Calculated properties

Compound & Space group & Functional & Remark & Result & observed \\
\hline
L21 InPd$_2$Ti & - & optB88-vdW & - & formation energy per atom -0.57 eV/atom & - \\
CdGe$_2$Na$_2$Se$_6$ & Cc & LAK & - & formation energy per atom -0.72 eV/atom & - \\
CdCsGdSe$_3$ & Cmcm & HSE06+D3 & - & formation energy per atom -1.56 eV/atom & - \\
rubidium chlorate (RbClO$_3$) & R3m & vdW-DF3-opt2 & - & formation energy per atom -0.88 eV/atom & formation enthalpy -392.4 kJ/mol (298 K) \\
zinc-blende GaP & F-43m & optB86b-vdW & - & compressional wave velocity v$_p$ 6.03 km/s; transverse acoustic velocity 3.55 km/s; Debye characteristic temperature 425 K & longitudinal speed of sound 6.32 km/s (298 K), transverse speed of sound 3.75 km/s, Debye temperature 445 K (zincblende) \\
alpha-Mg3Bi2 & P-3m1 & HSEsol & - & calculated E$_{gap}$ 0.23 eV & Mg3Bi2 (amorphous): optical gap 0.42 eV (film, annealed at 200 K, 40.4 at.% Bi, optical absorption) \\
YLF (lithium yttrium tetrafluoride) & - & MS2 & - & formation energy per atom -3.76 eV/atom & - \\
praseodymium monoarsenide (PrAs) & Fm$\bar{3}$m & optB86b-vdW & - & mean atomic volume 27.6 Å³ per atom & volume 26.96 Å³/atom (diffraction) \\
hexagonal close-packed elemental terbium & - & AM05 & - & mean atomic volume 30.8 Å³ per atom & volume 31.97 Å³/atom (diffraction) \\
mullite-type Bi$_2$Fe$_4$O$_9$ & - & optB86b-vdW & in its own antiferromagnetic order & net magnetization 0.00 μB/atom & - \\
calcium pyrotantalate (Ca$_2$Ta$_2$O$_7$) & C2 & HSE06+D3 & - & formation energy per atom -3.18 eV/atom & - \\
AsCNb$_2$ MAX phase & - & r²SCANh & - & elastic stiffness c33 399 GPa; elastic stiffness c44 181 GPa; elastic stiffness c66 126 GPa & - \\
berthierite (FeS$_4$Sb$_2$) & - & r²SCAN+rVV10 & - & compressional wave velocity v$_p$ 3.98 km/s; transverse acoustic velocity 2.31 km/s; Debye characteristic temperature 270 K & Debye temperature 247 K (orthorhombic berthierite, ceramic, calorimetric, heat capacity below 6 K) \\
cadmium thiogallate (CdGa$_2$S$_4$) & - & OFR2 & - & formation energy per atom -0.76 eV/atom & - \\
CsCl-type thallium monobromide & Pm$\bar{3}$m & PBEsol & - & elastic stiffness c33 43.5 GPa; elastic stiffness c44 10.3 GPa; elastic stiffness c66 10.3 GPa & C44 7.54 GPa (cubic, single crystal, 298 K) \\
hcp cobalt metal & - & RPBE & - & spin moment of cobalt 1.74 μB & ordered moment 1.72 μB (for Co, 0 K, neutron diffraction) \\